Computed values

At the r²SCAN level, the (010) facet of VCoSi (Pnma) (7.0 Å thin film) shows a theoretical band-gap energy of 0.00 eV.
At the GGA-PBEsol level, HfGeZrTiO8 (I-4) shows an ε$_∞$ (isotropic average) of 5.432, a static refractive index n(0) averaged over directions of 2.331 and an optical anisotropy Δn (n$_e$ − n$_o$) of -0.135.
At the GGA-PBE level, Au$_\text{Cu}$ in S phase (MgCuAl$_2$) (substituted fraction x = 1/8) (remark: doubtful: it includes the strain energy of another functional's geometry) shows a substitution energy of -0.70 eV.
At the rVV10 level, MgCd$_2$Pb$_3$O$_6$ (Imm2) (remark: doubtful: the gap is so narrow that the bands may be inverted) shows an average electron effective mass of 0.32 m₀.
At the GGA-PBE level, Ga$_\text{Zr}^{0}$ in Zr$_2$Ga (I4/mcm) (24-atom supercell, Zr-rich conditions) shows an energy of formation of 2.05 eV.
According to SevenNet-l3i5+D3(BJ) (machine-learned potential), the (100) surface of NaZnP (P4/nmm) (6.0 Å film) has a surface energy γ of 0.73 J/m2.
According to DFT-LDA, ScInN$_2$ (C2/m) (remark: without LO-TO splitting) has a highest phonon wavenumber at q = 0 (without LO–TO splitting) of 598 cm^-1.
According to GGA-PBEsol, the (110) facet of CsCl-type VMn (11.9 Å thin film) (remark: doubtful: it includes the strain energy of another functional's geometry) has a surface energy γ of 3.45 J/m2.
At the GGA-PBE level, B substituting for Si (next to 3 Si and 1 Sn) in Si3Ge2Sn (P3m1) (1 in 12) (remark: doubtful) shows a substitution energy of 0.76 eV.
At the SCAN level, the (001) facet of GeSiO$_4$ (C2) (19.0 Å thin film) shows an E$_{vac}$ − E$_{CBM}$ of 4.82 eV.
According to GGA-PBE, Hf$_2$Ta$_2$WC$_5$ (Imm2) has an electronic density of states near the Fermi level (within about 0.4 eV) of 0.288 states/eV per atom.
According to GGA-PBE, a free-standing 2D crystal of SnSe$_2$ has a mean 2D Young's modulus of 56.94 N/m.
According to GGA-PBE, MgZnGe$_2$Te$_6$ (Pm) (remark: doubtful: it includes the strain energy of another functional's geometry) has a heat of formation of -0.16 eV per atom.
At the PET-OMat-S (machine-learned potential) level, v$_\text{B}^{0}$ (site 2 of 2) in VMoB$_4$ (Pmmm) (24-atom cell, chemical potentials of the pure elements) shows an energy of formation of -0.06 eV.
According to GGA-PBE, Y substituting for Sr in SrCu2O3 (Pmmn) (1 in 8) has a cell length a of 3.998 Å, a unit cell dimension b of 11.52 Å, a c-axis lattice parameter of 3.523 Å, a mean dopant–neighbour distance over the 8 closest atoms of 2.455 Å and a per-atom volume change ΔV/V$_0$ of -1.442 %.
At the GGA-PBEsol level, Ti$_\text{Hf}^{0}$ in HfTiCO (R3m) (supercell size: 28 atoms) shows an electronic density of states near the Fermi level (within about 0.4 eV) of 0.369 states/eV per atom.
According to PET-OMat-S (machine-learned potential), Zn substituting for In in CuAu-ordered AlInAs2 (P-4m2) (1 in 8) has a substitution energy of 0.23 eV.
According to HSE06@PBE, a free-standing 2D crystal of As$_2$Se$_3$ (C2/m) (N = 2 layers) has a theoretical band-gap energy of 1.23 eV. As measured, bulk As2Se3 (amorphous) has an optical gap of 1.76 eV (Tauc plot).
At the r²SCAN level, the (110) facet of zinc-blende CdTe (F-43m) (11.5 Å thin film) shows a VBM depth below vacuum of 5.48 eV. As measured, it has an ionisation energy of 5.78 eV ((110) face).
At the r²SCAN level, a free-standing 2D crystal of Bi$_2$OSe$_2$ shows a theoretical maximum gap around the Fermi energy of 1.298 eV and a theoretical HOMO-LUMO gap of 1.298 eV.
According to PW91, normal spinel Mg$_2$SnO$_4$ has a volume of 11.6 Å^3/atom.
According to MACE-MPA-0 (machine-learned potential), the (010) facet of thorium brannerite (ThTi$_2$O$_6$) (7.6 Å thin film) has a surface energy γ of 0.73 J/m2.
According to GGA-PBE, the (001) facet of Co$_2$GeSi (P2$_1$) (4.5 Å thin film) (remark: doubtful: it includes the strain energy of another functional's geometry) has a surface energy γ of 1.74 J/m2.
At the PBE+D3(BJ) level, a free-standing 2D crystal of 1T-PtSe$_2$ (P-3m1) (N = 5 layers) shows an electron work function of 4.69 eV.